Within PBEsol, Al3Cu2Sr (#191) is found to have a density of states within about 0.2 eV of the Fermi energy of 0.314 states/eV per atom, a Voigt–Reuss–Hill shear modulus of 58.53 GPa, an E_Hill of 142.2 GPa, an elastic modulus C11 of 146.0 GPa, an elastic modulus C12 of 44.07 GPa and an elastic modulus C13 of 48.82 GPa.
Within WC, Ga2Hf2La (#139) is found to have a density of states within about 0.2 eV of the Fermi energy of 1.181 states/eV per atom.
RhMn3 (#221) (ε_biax = +2.25% in the (001) plane, all other strains zero) was studied in LDA (VWN), where its density of states within about 0.2 eV of the Fermi energy equals 1.552 states/eV per atom, its average electron speed at the Fermi level equals 2.975 10⁵ m/s and its largest local magnetic moment (spin contribution) equals 0.000 Bohr magnetons. Measurements on unstrained RhMn3 (phase not stated) find an ordered moment of 3.6 μB (for Mn, 77 K, neutron diffraction).
Within PBEsol, CuNiY2 (#38) (with the lattice vectors of La2NiCu) is found to have a density of states within about 0.2 eV of the Fermi energy of 0.771 states/eV per atom, an average electron speed at the Fermi level of 3.647 10⁵ m/s, an isotropically averaged Drude plasma energy of 3.522 eV and a directionally averaged resistivity–mean free path product of 16.42 10⁻¹⁶ Ω m².
PbCdRhIr (#216) (with the lattice vectors of IrRhCdGa) was studied in LDA+SOC, where its density of states within about 0.2 eV of the Fermi energy equals 0.557 states/eV per atom and its average electron speed at the Fermi level equals 4.312 10⁵ m/s.
Within r²SCAN+SOC, TiTaGe2Si2 (#12) is found to have a density of states within about 0.2 eV of the Fermi energy of 0.451 states/eV per atom.
TaScP2 (#166) was studied in HSE06, where its density of states within about 0.2 eV of the Fermi energy equals 0.298 states/eV per atom and its average electron speed at the Fermi level equals 6.233 10⁵ m/s.
NbFePt2 (P4/mmm) was studied in LDA (VWN), where its density of states within about 0.2 eV of the Fermi energy equals 0.714 states/eV per atom, its average electron speed at the Fermi level equals 2.368 10⁵ m/s, its DOS spin polarization near EF equals -75.12 % and its largest local magnetic moment (spin contribution) equals 1.412 Bohr magnetons.
Al4Ru (#187) was studied in WC, where its density of states within about 0.2 eV of the Fermi energy equals 0.458 states/eV per atom.
TiCrCN (#160) (under an applied pressure of 7.5 GPa) was studied in LDA, where its density of states within about 0.2 eV of the Fermi energy equals 0.690 states/eV per atom, its average electron speed at the Fermi level equals 2.163 10⁵ m/s and its largest local magnetic moment (spin contribution) equals 0.000 Bohr magnetons.
Nb2ZnGa5 (Cmmm) (on the lattice of Hf2ZnGa5) was studied in r2SCAN, where its density of states within about 0.2 eV of the Fermi energy equals 0.276 states/eV per atom.
Within HSE06, In3SbS2 (#71) (under an applied pressure of 0.5 GPa) is found to have a density of states within about 0.2 eV of the Fermi energy of 0.203 states/eV per atom.
Ru3Nb (#194) was studied in HSE06, where its density of states within about 0.2 eV of the Fermi energy equals 0.858 states/eV per atom.
ordered Ga0.25Al0.75 (#12) was studied in LDA, where its density of states within about 0.2 eV of the Fermi energy equals 0.397 states/eV per atom and its average electron speed at the Fermi level equals 12.44 10⁵ m/s.
Within PBEsol, HgPb2SSe2 (#44) is found to have a density of states within about 0.2 eV of the Fermi energy of 0.154 states/eV per atom.
BaRh2Sn (R-3m) (-0.75% uniaxial strain along [0001]) was studied in TM, where its density of states within about 0.2 eV of the Fermi energy equals 0.719 states/eV per atom and its average electron speed at the Fermi level equals 4.226 10⁵ m/s.
Within HSE06, SnCdPAs (#160) is found to have a density of states within about 0.2 eV of the Fermi energy of 0.032 states/eV per atom.
Within r2SCAN, NiSi (Pmmn) (on the lattice of NiAl) is found to have a density of states within about 0.2 eV of the Fermi energy of 0.257 states/eV per atom, an average electron speed at the Fermi level of 4.480 10⁵ m/s, an isotropically averaged Drude plasma energy of 3.794 eV and a directionally averaged resistivity–mean free path product of 19.03 10⁻¹⁶ Ω m². Experiment gives unstrained NiSi (Pnma) a plasma energy of 3.8 eV (Drude fit to optical constants).
AgV (#129) was studied in PBEsol, where its density of states within about 0.2 eV of the Fermi energy equals 0.960 states/eV per atom.
Within PBEsol+D3(BJ), SnAu2GeTe4 (#42) is found to have a density of states within about 0.2 eV of the Fermi energy of 0.195 states/eV per atom.
W2TaN3 (#155) was studied in LDA, where its density of states within about 0.2 eV of the Fermi energy equals 0.428 states/eV per atom.
Co3Ge (#139) was studied in r²SCAN+rVV10, where its density of states within about 0.2 eV of the Fermi energy equals 0.879 states/eV per atom, its average electron speed at the Fermi level equals 2.747 10⁵ m/s, its DOS spin polarization near EF equals -52.34 % and its largest local magnetic moment (spin contribution) equals 1.666 Bohr magnetons.
Within HSE06, MoTi3Si2 (#42) ([010] axis strained by +2%, remaining dimensions unchanged) is found to have a density of states within about 0.2 eV of the Fermi energy of 0.587 states/eV per atom, a total energy per atom referenced to zero strain of 6.301 meV per atom and a tension-positive uniaxial stress of 6.597 GPa.
Within HSE06, OsV (#221) is found to have a density of states within about 0.2 eV of the Fermi energy of 1.023 states/eV per atom and an average electron speed at the Fermi level of 4.892 10⁵ m/s.
Within HSE06, ZnY2 (#140) is found to have a density of states within about 0.2 eV of the Fermi energy of 1.026 states/eV per atom.
IrSrGe2 (#166) was studied in HSE12s, where its density of states within about 0.2 eV of the Fermi energy equals 0.523 states/eV per atom, its average electron speed at the Fermi level equals 4.794 10⁵ m/s, its Voigt–Reuss–Hill shear modulus equals 33.36 GPa, its E_Hill equals 88.73 GPa, its elastic modulus C11 equals 185.4 GPa and its elastic modulus C12 equals 99.63 GPa.
RhScGe (#189) (with the lattice vectors of ScCuGe) was studied in WC, where its density of states within about 0.2 eV of the Fermi energy equals 0.413 states/eV per atom.
NiW2 (#65) was studied in PBEsol, where its density of states within about 0.2 eV of the Fermi energy equals 0.721 states/eV per atom, its Voigt–Reuss–Hill shear modulus equals 96.23 GPa, its E_Hill equals 260.0 GPa, its Poisson's ratio (Voigt–Reuss–Hill average) equals 0.351, its longitudinal sound velocity vl (polycrystalline) equals 4.971 km s⁻¹ and its polycrystalline transverse sound velocity equals 2.382 km s⁻¹.
Within PBEsol, CaZn3Al (I4mm) (at 2 GPa) is found to have a density of states within about 0.2 eV of the Fermi energy of 0.410 states/eV per atom.
cubic niobium-tin (uniaxial [111] strain of +1%) was studied in v2-sregTM, where its density of states within about 0.2 eV of the Fermi energy equals 1.446 states/eV per atom.
Sn2Al4Ca3 (#189) was studied in HSE06 (remark: doubtful), where its density of states within about 0.2 eV of the Fermi energy equals 0.266 states/eV per atom.
Within WC, B5N2As3 (R3m) (at 3 GPa) is found to have a density of states within about 0.2 eV of the Fermi energy of 0.043 states/eV per atom.